Simulation summary

formula, symmetry, functional, result, measured
monoclinic zirconium triselenide, No. 11, HSE06+D3, mean atomic volume 22 Å³ per atom, volume = 23.74 Å³/atom (diffraction)
NpCuGe, P63/mmc, r2SCAN, maximum local magnetic moment 3.73 μ_B; spontaneous magnetization 0.78 T; absolute spin polarisation at the Fermi level 86 %; FM stabilisation energy against the most favourable competing order 25 meV per magnetic atom, -
triclinic Fe5(PO4)4, No. 2, HSE06, computed E_gap 0.9 eV, -
orthorhombic Mg3Au2In, No. 26, r2SCAN, K_0 62 GPa, -